DFT results

compound & space group & case & theory & remark & result & measured \\
\hline
In4AlP5 & R3m & - & PET-OMat-S (machine-learned potential) & - & bulk elastic modulus 62 GPa & - \\
Al4AsPSb2 & Pm & P = 3 GPa & PBE & - & lowest zone-centre optic mode frequency (negative when imaginary) 54.70 cm^-1 & - \\
CaMgMn2Bi4 & Pmm2 & - & PBEsol & - & net magnetic moment μ 0.0 μB/atom & - \\
CdHg3STe3 & Pmm2 & - & PET-MAD-S 1.6 (machine-learned potential) & - & GH 12.71 GPa; E_Hill 34.61 GPa; polycrystalline Poisson's ratio ν (Hill average) 0.361; longitudinal acoustic velocity (polycrystalline average) 2.866 km/s; isotropic aggregate VS 1.335 km/s; θD from elastic constants 139.8 K & - \\
TaNbN2 & Imm2 & - & r2SCAN & doubtful: it includes the strain energy of another functional's geometry & ΔE relative to the P-6m2 ordered structure (25% unlike pairs) 0.972 meV per atom & - \\
CoNiCu4 & R-3m & - & r2SCAN & - & net magnetic moment μ 0.3 μB/atom & - \\
Tl2Ga2S3Te & - & sheet & HSE06 & - & computed smallest valence-to-conduction band gap at the same k-point 1.016 eV & - \\
spinel CoNi2S4 & Fd-3m & - & PBEsol & - & computed energy gap 0.0 eV & band gap 0 eV (spinel, metallic, no gap) \\
PtPd2CoSi4 & Pm & - & MACE-MPA-0 (machine-learned potential) & - & lowest zone-centre optic mode frequency (negative when imaginary) 68.59 cm^-1 & - \\
Ta2O5 & Pmm2 & [001], [100] shear strain component = +2.25% & optB88-vdW & - & hole effective mass mh* harmonically averaged over directions 1.809 m_e; strain energy 1.356 meV per atom; τ 1.539 GPa & - \\
HfZrTiN3 & P3m1 & +0.5% biaxial strain parallel to (0001) & PET-OMat-S (machine-learned potential) & - & cell volume per atom 11 A^3/atom & - \\
PbSe & - & sheet, +2.4% biaxial strain in its plane & r2SCAN & - & electron affinity χ 3.1 eV & - \\
gamma′-Fe4C & - & [111] axis strained uniaxially by +1.5% & PBE & - & computed energy gap 0.0 eV & - \\
Cs2NaInCl6 & Fm-3m & -0.8% biaxial strain in the (001) plane & PBEsol & - & ε(0) 8 & - \\
α-Ga2O3 & - & -1% biaxial strain parallel to (11-20) & PBE & - & a 5.038 Å; c-axis lattice parameter 13.51 Å; theoretical density 6.236 g/cm³; average distance from each atom to its closest neighbor 1.942 Å; shortest Ga–X distance (X in the first shell) 1.940 Å; maximum distance from Ga to its first-shell neighbors 2.114 Å & unstrained Ga2O3 (R-3c): a = 4.983, c = 13.433 Å; unstrained Ga2O3 (alpha, R-3c): density 6.44 g/cm³ \\
Pt3Zn3Ge2 & R3m & - & RPBE & - & E_f -0.2 eV per atom & - \\
NbSnSi4Ge6 & C222 & - & PBE & doubtful & density of states within about 0.4 eV of the Fermi energy 0.312 states/eV per atom & - \\
Fe2Pb2O7 & Ima2 & - & PBE+U & - & net magnetic moment μ 0.0 μB/atom & - \\
CoNiI4 & C2/m & - & vdW-DF-C09 & - & net magnetic moment μ 0.5 μB/atom & - \\
rock-salt SrS & Fm-3m & - & PBEsol & - & GH 34.60 GPa; E_Hill 85.32 GPa; elastic modulus C11 122.9 GPa; elastic modulus C12 18.37 GPa; elastic modulus C44 26.10 GPa & - \\
PtNiSi4 & R-3m & - & PBEsol & - & E_f -0.4 eV per atom & - \\
AlInN2 & Pm & Pm-ordered, unlike-pair fraction 44% & SCAN & - & computed energy gap 2.2 eV & Al0.5In0.5N (alloy, wurtzite, P63mc): optical gap 2.56 eV (film, sputtered on sapphire, degenerate n-type 10^20-10^21 cm-3, Burstein-Moss shifted) \\
Be2Zn3S3Se2 & R3m & -2.25% biaxial strain parallel to (0001) & PBEsol & - & strain component in the direction normal to (0001) 1.227 % & - \\
Pb4Sn3Se7 & R-3m & +2% biaxial strain parallel to (0001) & r2SCAN & - & cell volume per atom 29 A^3/atom & - \\